DFT results

## Cd3Zn4Se7 (R3, #146)
PBEsol results
remark: without LO-TO splitting
maximum zone-center phonon frequency (no LO-TO splitting): 214 1/cm

## Sc3In3BN7 (R3m, #160)
MACE-MPA-0 (machine-learned potential) results
remark: without LO-TO splitting
maximum zone-center phonon frequency (no LO-TO splitting): 608 1/cm

## PtBiTe (Pmn2_1, #31)
MACE-MPA-0 (machine-learned potential) results
remark: without LO-TO splitting
maximum zone-center phonon frequency (no LO-TO splitting): 144 1/cm

## In2Al3As5 (I-4m2, #119), under 2 GPa
PBEsol results
remark: without LO-TO splitting
maximum zone-center phonon frequency (no LO-TO splitting): 375 1/cm

## Sc3In2Al2N7 (R-3m, #166)
PET-OMat-S (machine-learned potential) results
remark: without LO-TO splitting
maximum zone-center phonon frequency (no LO-TO splitting): 651 1/cm

## GeGa2O4 (Ama2), +2% biaxial strain in the (010) plane
PBEsol results
remark: without LO-TO splitting
maximum zone-center phonon frequency (no LO-TO splitting): 825 1/cm

## Mo3Co (Pm-3n, #223)
MACE-MPA-0 (machine-learned potential) results
remark: without LO-TO splitting
maximum zone-center phonon frequency (no LO-TO splitting): 241 1/cm

## CuYTe2 (R3m)
r2SCAN results
remark: without LO-TO splitting
maximum zone-center phonon frequency (no LO-TO splitting): 225 1/cm

## FeSb2 (I4/mcm, #140)
PET-OMat-S (machine-learned potential) results
remark: without LO-TO splitting
maximum zone-center phonon frequency (no LO-TO splitting): 150 1/cm
observed: FeSb2 (orthorhombic Pnnm): highest zone-centre phonon 269.1 cm⁻¹ (single crystal, 295 K, infrared reflectance)

## LiBiF6 (P312)
r2SCAN results
remark: without LO-TO splitting
maximum zone-center phonon frequency (no LO-TO splitting): 556 1/cm

## InGa5Sb6 (P3m1, #156)
PET-OMat-S+D3(BJ) (machine-learned potential) results
remark: without LO-TO splitting
maximum zone-center phonon frequency (no LO-TO splitting): 218 1/cm

## WMoIrAl (F-43m)
PBEsol results
remark: without LO-TO splitting
maximum zone-center phonon frequency (no LO-TO splitting): 314 1/cm

## Cd2Zn2SeS3 (C2)
PBEsol results
remark: without LO-TO splitting
maximum zone-center phonon frequency (no LO-TO splitting): 311 1/cm

## Cs2Ga2As2O (C2/m, #12)
PBE0 results
remark: without LO-TO splitting
maximum zone-center phonon frequency (no LO-TO splitting): 650 1/cm

## Sn3S5Se (P31m), -0.75% biaxial strain in the (0001) plane
PET-OMAD-S+D3(BJ) (machine-learned potential) results
remark: without LO-TO splitting
maximum zone-center phonon frequency (no LO-TO splitting): 331 1/cm

## RbLiHgF6 (P312)
vdW-DF-C09 results
remark: without LO-TO splitting
maximum zone-center phonon frequency (no LO-TO splitting): 429 1/cm

## LaIrH6 (R-3m, #166), -1.2% (11-20) biaxial strain
r2SCAN results
remark: without LO-TO splitting
maximum zone-center phonon frequency (no LO-TO splitting): 2164 1/cm

## In2GaAsSb2 (P3m1), -0.75% biaxial strain in the (0001) plane
SG4 results
remark: without LO-TO splitting
maximum zone-center phonon frequency (no LO-TO splitting): 216 1/cm

## VRu2Si (Fm-3m, #225), under 7.5 GPa
PET-OMat-S (machine-learned potential) results
remark: not the ground state; without LO-TO splitting
maximum zone-center phonon frequency (no LO-TO splitting): 298 1/cm

## HfThCl8 (I-4m2, #119)
r2SCAN results
remark: without LO-TO splitting
maximum zone-center phonon frequency (no LO-TO splitting): 348 1/cm

## CsBH4 (F-43m, #216)
LDA results
remark: without LO-TO splitting
maximum zone-center phonon frequency (no LO-TO splitting): 2336 1/cm
observed: CsBH4 (Fm-3m): highest zone-centre phonon 2287 cm⁻¹ (powder, 295 K, Raman)

## InGaSn2 (P4/mmm, #123)
optPBE-vdW results
remark: without LO-TO splitting
maximum zone-center phonon frequency (no LO-TO splitting): 109 1/cm

## LaGa3Al2 (P-3m1, #164)
PBEsol results
remark: without LO-TO splitting
maximum zone-center phonon frequency (no LO-TO splitting): 257 1/cm

## zircon-type LuPO4 (I41/amd), at 6 GPa
PBEsol results
remark: without LO-TO splitting
maximum zone-center phonon frequency (no LO-TO splitting): 1081 1/cm
observed: LuPO4 (I41/amd) at ambient pressure: highest zone-centre phonon 1069 cm⁻¹ (single crystal, polarized micro-Raman at room temperature)

## Ta2WCo (Fm-3m, #225)
r2SCAN results
remark: without LO-TO splitting
maximum zone-center phonon frequency (no LO-TO splitting): 208 1/cm

## YAl2S3 (P-3m1)
HSE06 results
remark: without LO-TO splitting
maximum zone-center phonon frequency (no LO-TO splitting): 357 1/cm

## InGaB2N4 (Amm2, #38)
PET-MAD-S 1.6 (machine-learned potential) results
remark: without LO-TO splitting
maximum zone-center phonon frequency (no LO-TO splitting): 962 1/cm

## ZrCo3Al2 (P4/mmm, #123)
HSE06 results
remark: without LO-TO splitting
maximum zone-center phonon frequency (no LO-TO splitting): 395 1/cm

## ScCu2NiB (P4/mmm)
SevenNet-0 (machine-learned potential) results
remark: without LO-TO splitting
maximum zone-center phonon frequency (no LO-TO splitting): 570 1/cm

## Pt3Rh (Pm-3m)
PET-OMAD-S (machine-learned potential) results
remark: without LO-TO splitting
maximum zone-center phonon frequency (no LO-TO splitting): 213 1/cm

## D022 TaAl3 (I4/mmm), -1.5% biaxial strain in the (100) plane
EAM (force field) results
remark: without LO-TO splitting
maximum zone-center phonon frequency (no LO-TO splitting): 266 1/cm

## Ti4PdAu (Cmmm, #65)
PET-OMat-S (machine-learned potential) results
remark: without LO-TO splitting
maximum zone-center phonon frequency (no LO-TO splitting): 304 1/cm